DFT results

Cs2Cd2SSe2 (C2/m) / r2SCAN+SOC (remark: doubtful: it includes the strain energy of another functional's geometry) / E_form: -1.1 eV/atom
scheelite-type ScVO4 (I41/a) / PET-OMAD-S (machine-learned potential) / single-crystal elastic constant C44: 47.14 GPa / Poisson's ratio (Voigt–Reuss–Hill average): 0.372 / isotropic aggregate V_P: 7.316 km s⁻¹ / S-wave velocity of the polycrystalline material: 3.299 km s⁻¹ / θ_D^el: 509.4 K
trigonal Mg3STe2 (P-3m1), under biaxial strain of +2% in the (10-10) plane, other dimensions fixed / LDA+SOC / strain energy per atom: 7.506 meV atom⁻¹ / mean in-plane stress σ_∥ (positive = tensile): 2.589 GPa
open-framework Si (Si24), -1% isotropic strain within the (010) plane / DFT (LDA) / lowest zone-centre optic mode frequency (negative when imaginary): 50.81 1/cm
tetragonal BHf5N4 (I4/m), at 6 GPa / DFT-r2SCAN / volume per atom: 12 Å³ per atom
orthorhombic AlBaGaSe4 (Ama2) / DFT-HSE06 (remark: doubtful: it includes the strain energy of another functional's geometry) / ΔH_mix relative to BaGa2Se4 (Cccm) and BaAl2Se4 (Cccm): 1.063 meV atom⁻¹
rhombohedral AlN2Sc (R3m), at 3 GPa / DFT-PBEsol (remark: without LO-TO splitting) / top zone-centre optical mode: 703 1/cm
tetragonal BaGe2Mg4Si (P4/mmm) / SevenNet-l3i5 (machine-learned potential) / volume per atom: 24 Å³ per atom
rhombohedral La2SbSe (R-3m) / DFT-r2SCAN / phonon-limited in-plane resistivity ρ_ab at 300 K: 30.10 μΩ cm / c-axis resistivity due to electron-phonon scattering at 300 K: 24.14 μΩ cm / e-ph coupling constant: 0.278 / electron MFP at 300 K: 8.280 nm
monoclinic AuBi3Co (P2_1/m), under biaxial strain of +2% in the (001) plane, other dimensions fixed / DFT-PBEsol (remark: without LO-TO splitting) / top zone-centre optical mode: 226 1/cm
cubic Cd2Pt (Fm-3m) / DFT-r2SCAN / density of states within about 0.2 eV of the Fermi energy: 0.290 states/eV per atom / average Fermi velocity: 11.20 10⁵ m/s
tetragonal BiCa2Na2Sb (P4mm) / HISS+SOC / volume per atom: 36 Å³ per atom
AuSbAs2 (I-42d) / DFT-PBEsol (remark: without LO-TO splitting) / top zone-centre optical mode: 209 1/cm
chalcopyrite-type CuN2P, -0.8% isotropic strain within the (110) plane / DFT-r2SCAN / strain energy per atom: 1.644 meV atom⁻¹ / mean in-plane stress σ_∥ (positive = tensile): -3.476 GPa
tetragonal LiSbSr (P4/nmm) / HISS+SOC / volume per atom: 28 Å³ per atom; vs measured: LiSbSr (Pnma): volume = 27.29 Å³/atom (diffraction)
rhombohedral AsBa3H3Mg3Sb2 (R3) / PET-MAD-S 1.6 (machine-learned potential) / S-wave velocity of the polycrystalline material: 2.298 km s⁻¹ / θ_D^el: 259.4 K
tetragonal AcNaPb2S4 (I4/mmm) / DFT-r2SCAN / volume per atom: 27 Å³ per atom
β-cristobalite O2Si (I-42d) / r2SCAN0 / calculated smallest direct gap: 8.663 eV; vs measured: O2Si (P42/mnm): optical gap = 8.75 eV (single crystal, 290 K, optical absorption threshold)
cubic BGa3N4 (P-43m) / PET-OMAD-S (machine-learned potential) / volume per atom: 10 Å³ per atom
tetragonal As4MgPb2Zn (I-4), uniaxial [100] strain of +1.2% / DFT-PBEsol / lowest zone-centre optic mode frequency (negative when imaginary): 42.99 1/cm
tetragonal AlGaPd2Sr (I-4m2), in the unit cell of SrMgPd2Ga / DFT-r2SCAN / mean NN distance: 2.712 Å / average Al-site bond length (4 nearest neighbors): 2.553 Å
orthorhombic MgSb2Sn2 (Cmc2_1) / DFT-r2SCAN / calculated E_g: 0.0 eV
rhombohedral Cs2H9Mg3Rb (R-3m), uniaxial [11-20] strain of -1% / DFT-r2SCAN (remark: without LO-TO splitting) / top zone-centre optical mode: 1266 1/cm
Ca3V2O8 (C2/m) / DFT-r2SCAN / cell parameter a: 9.822 Å / lattice parameter b: 5.497 Å / c-axis length: 6.837 Å / mass per unit volume: 3.457 g cm⁻³ / mean NN distance: 1.839 Å / β (conventional cell): 114.4 °; vs measured: Ca3V2O8 (II, trigonal, R3c): density = 3.177 g/cm³ (X-ray)
BaCdCu2Zn (I-4m2) / SevenNet-l3i5 (machine-learned potential) / incompressibility: 45 GPa
monoclinic Br2CoF2K2 (C2/m), +1% isotropic strain within the (001) plane / r2SCAN+rVV10 / largest on-site spin moment: 2.556 μB / strain energy per atom: 0.709 meV atom⁻¹ / mean in-plane stress σ_∥ (positive = tensile): 0.513 GPa
triclinic As2Cd2Ge2P2PbSn (P1), +0.8% isotropic strain within the (100) plane / MACE-MPA-0 (machine-learned potential) / lowest zone-centre optic mode frequency (negative when imaginary): 28.70 1/cm
tolovkite (IrSbS) (P213) / DFT-HSE06 / calculated smallest direct gap: 2.341 eV
wurtzite AlSb / r2SCAN+SOC / calculated smallest direct gap: 1.172 eV; vs measured: AlSb (F-43m): smallest direct gap = 2.22 eV (300 K, optical)
KAgZn3S2O2 (Cm) / DFT (LDA) / calculated E_g: 0.9 eV
monoclinic In2O3 (C2/m) / DFT-HSE06 / volume per atom: 12 Å³ per atom; vs measured: In2O3 (R-3c): volume = 12.61 Å³/atom (diffraction)
tetragonal NiRu2W (P4/mmm) / DFT-PBEsol / E_form: 0.0 eV/atom